First-principles data

[r2SCAN] tetragonal BaMn2As2O [P4/mmm, no. 123], moments aligned in the same direction: computed E_gap = 0.00 eV
[LC-ωPBE] tetragonal Pb3SeTe2 [I4/mmm, no. 139], under 3 GPa pressure: computed E_gap = 4.53 eV
[HSE06] monoclinic InTaO4: computed E_gap = 5.30 eV
[MGGAC] rhombohedral NaYSSe [R3m, no. 160], applied [0001]–[1-100] shear of +4.5%: computed E_gap = 2.78 eV
[HSE03+SOC] orthorhombic WPtGe [Pnma, no. 62]: computed E_gap = 0.00 eV
[HSE06+D3(BJ)] Ti2Cl3Br3 [Amm2], +3% biaxial strain in the (010) plane: computed E_gap = 1.64 eV
[PBEsol+DMFT] orthorhombic Nb3Ga4 [Immm, no. 71]: computed E_gap = 0.00 eV
[PBEsol] orthorhombic Ca2Nb2SnGe [Cmcm, no. 63], uniaxially strained by -1% along [010]: computed E_gap = 0.00 eV
[HSE06] orthorhombic CrAu2 [Pnma, no. 62], under 6 GPa pressure: computed E_gap = 0.00 eV
[HSE06] monoclinic Na4K2I5Cl [C2/m, no. 12], applied [010]–[001] shear of +2.4% (remark: doubtful: the differences between the cells may be largely numerical noise or rounding): computed E_gap = 4.51 eV
[GW (G₀W₀@r2SCAN)] monoclinic AuCl3 [P21/c, no. 14], applied [001]–[010] shear of +1.5%: computed E_gap = 3.15 eV
[HSE06] InGa6As6Sb [R3m], at 2 GPa: computed E_gap = 0.52 eV
[HSE06] tetragonal TlS [I4/mcm, no. 140]: computed E_gap = 1.31 eV [measured: band gap = 0.9 eV]
[revTPSS] tetragonal AuCuBi2O2S2 [P-4m2, no. 115], lattice fixed to that of AgCuBi2O2S2: computed E_gap = 0.20 eV
[DD-PBE0] Sr4CaS5 [I4/mmm]: computed E_gap = 3.82 eV
[r2SCAN+SOC] hexagonal V2CrB6 [P6/mmm, no. 191]: computed E_gap = 0.00 eV
[HSE06] tetragonal FrMnAs [P4/nmm, no. 129]: computed E_gap = 0.38 eV
[LDA] tetragonal FeAu4PdSb [P4/mmm, no. 123] (remark: not the ground state): computed E_gap = 0.00 eV
[PBEsol] Ti2Mo2C3N [R-3m], on the lattice of Ti2Cr2C3N: computed E_gap = 0.00 eV
[HSE06] rhombohedral ScGaF6 [R-3, no. 148]: computed E_gap = 9.16 eV
[DD-r2SCANH] YTaN2O [Fmmm]: computed E_gap = 1.67 eV [measured: YTaN2O (alloy, Pnma): band gap = 2.1 eV (diffuse reflectance)]
[HSE06] MgY3Al2 [P4/mmm]: computed E_gap = 0.00 eV
[HSE06] monoclinic InAl7As7Bi [Cm, no. 8]: computed E_gap = 1.41 eV
[MS-PBEl] tetragonal LaNiCuSi2 [P4/nmm, no. 129], +1% biaxial strain parallel to (001): computed E_gap = 0.00 eV